First-principles data

| crystal | space group | case | method | remark | highest zone-center phonon [cm-1] | lab value |
|---|---|---|---|---|---|---|
| TiS | P63/mmc | -3.6% uniaxial strain along [1-100] | DFT-HSE06 | without LO-TO splitting | 361 | - |
| barium lanthanum ruthenium oxide Ba2LaRuO6 | #148 | uniaxial strain ε = +2% along [0001] | DFT-PBEsol | not the ground state; without LO-TO splitting | 730 | - |
| ordered CsSr0.5Ca0.5I3 | #225 | - | BEEF-vdW | without LO-TO splitting | 160 | - |
| SnReS3Se | P3m1 | - | r2SCAN+D3(BJ) | without LO-TO splitting | 381 | - |
| ordered Mg0.6Zn0.4Se | #119 | uniaxial strain ε = +2% along [110] | DFT-r2SCAN | without LO-TO splitting | 341 | - |
| hafnium molybdenum germanide HfMoGe | #62 | ε_biax = +4.5% in the (100) plane | DFT-r2SCAN | without LO-TO splitting | 269 | - |
| scandium titanium gallium carbide Sc2TiGaC | #123 | - | WC | without LO-TO splitting | 621 | - |
| ordered Ga0.2Al0.8P0.4As0.6 | #119 | uniaxial strain ε = +0.75% along [110] | DFT-PBEsol | without LO-TO splitting | 427 | - |
| zinc-blende BeSe | F-43m | at 5 GPa | DFT-r2SCAN | without LO-TO splitting | 537 | BeSe (F-43m): highest zone-centre phonon = 501 cm⁻¹ (film, Raman scattering) |
| Ta2Mo3N5 | P-6m2 | - | DFT-PBEsol | without LO-TO splitting | 581 | - |
| ordered Hf0.25Zr0.75N | #47 | - | DFT-PBEsol | without LO-TO splitting | 529 | - |
| Gd2Si2O7 | #12 | under 5 GPa | DFT-HSE06 | without LO-TO splitting | 1091 | - |
| PF3 | #40 | under 1 GPa | HSE06+D3(BJ) | without LO-TO splitting | 868 | - |
| 2H-CrS2 | P63/mmc | - | PET-MAD-S 1.6+D3(BJ) (machine-learned potential) | without LO-TO splitting | 507 | - |
| intermetallic Au5Ni | #123 | - | EAM (force field) | without LO-TO splitting | 193 | - |
| Ba2AsI | #166 | - | PET-OMAD-S (machine-learned potential) | without LO-TO splitting | 134 | - |
| ordered Ga0.25In0.75As0.75Sb0.25 | #8 | - | DFT-PBEsol | without LO-TO splitting | 242 | - |
| rubidium lithium magnesium oxide RbLiMg3O4 | #8 | in the unit cell of RbLiCd3O4 | SevenNet-l3i5+D3(BJ) (machine-learned potential) | without LO-TO splitting | 511 | - |
| Mo | #223 | - | PET-OMAD-S (machine-learned potential) | without LO-TO splitting | 257 | - |
| ordered Mg0.2Cd0.2Zn0.6S | #160 | uniaxial strain ε = -1% along [1-100] | DFT-PBEsol | without LO-TO splitting | 390 | - |
| strontium lead niobium oxide SrPbNb2O8 | #12 | - | DFT-PBEsol | without LO-TO splitting | 888 | - |
| ordered GaAs0.4Sb0.6 | #160 | - | MACE-MPA-0 (machine-learned potential) | without LO-TO splitting | 229 | - |
| intermetallic Ni2CuIn | #119 | - | PET-OMat-S (machine-learned potential) | without LO-TO splitting | 233 | - |
| barium manganese gallium germanide BaMnGa2Ge | #123 | ε_biax = -1.2% in the (100) plane | MACE-MPA-0 (machine-learned potential) | without LO-TO splitting | 297 | - |